Computed values

CuCoCr₄S₈ (F4̄3m, cubic) by PBEsol+DMFT → largest persistent d-electron local moment in the paramagnet 3.010 μ_B, maximum equal-time d-shell moment 3.266 μ_B
(110)-oriented Sc₂HfIr₃ surface (P4/mmm, tetragonal), 8.8 Å thick layer by r2SCAN (remark: doubtful) → D(E) averaged from about 0.2 eV below to about 0.2 eV above E_F 0.687 states/eV per atom
CoAl₁₂ (Im3̄, cubic) by EAM (force field) → longitudinal wave velocity of the polycrystalline aggregate 5.675 km s⁻¹, v_t (polycrystal) 2.727 km s⁻¹, elastic Debye temperature θ_D 358.7 K
Ti4Nb3 (I4/mmm) by PBEsol → bulk modulus B 136 GPa
Ca₃ZnTa₄N₄O₈ (P4̄2m, tetragonal) by mBJ → hole effective mass (harmonic mean over directions) 0.451 mₑ
SrCu₂Al₃ (Cmcm, orthorhombic), Si dopant on an Al site (7-fold site), substitution level 1/12 by HSE06 → energy of substitution 0.2 eV
(100)-oriented Ga₅As₄Sb surface (I4̄, tetragonal), 4.5 Å thick layer by r²SCAN+D3(BJ)-ATM (remark: doubtful: it includes the strain energy of another functional's geometry) → γ_surf 1.2 J/m²
tysonite lanthanum fluoride (P3̄c1, trigonal), Cl dopant on a F site (next to 6 F and 3 La), substitution level 1/54 by r²SCAN+rVV10 → computed largest gap near E_F 6.429 eV, computed E_LUMO − E_HOMO 6.429 eV; vs experiment: undoped LaF3 (P-3c1): optical gap = 10.1 eV (295 K, synchrotron VUV absorption edge)
InSbSe₃, neutral Sb-on-In antisite defect in a sheet, 35-atom simulation cell by HISS (remark: doubtful) → conduction band minimum below the vacuum level 4.4 eV
CaSeO4 (Cmce), N substituting for O (site 1 of 3), 1 in 16 by PBEsol → net spin magnetization integrated over the cell 1 μ_B, largest single-site spin moment (m_max) 0.584 μ_B
Na₂Ga₂O₂SSe (Pm, monoclinic), neutral S-on-Se antisite defect, 32-atom simulation cell by HSE06 → computed largest gap near E_F 3.618 eV, computed E_LUMO − E_HOMO 3.618 eV
Hf₄NbZn₅ (P4/mmm, tetragonal), neutral Hf-site vacancy (next to 5 Hf, 1 Nb and 8 Zn), 40-atom simulation cell by r²SCAN+SOC → D(E) averaged from about 0.4 eV below to about 0.4 eV above E_F 0.543 states/eV per atom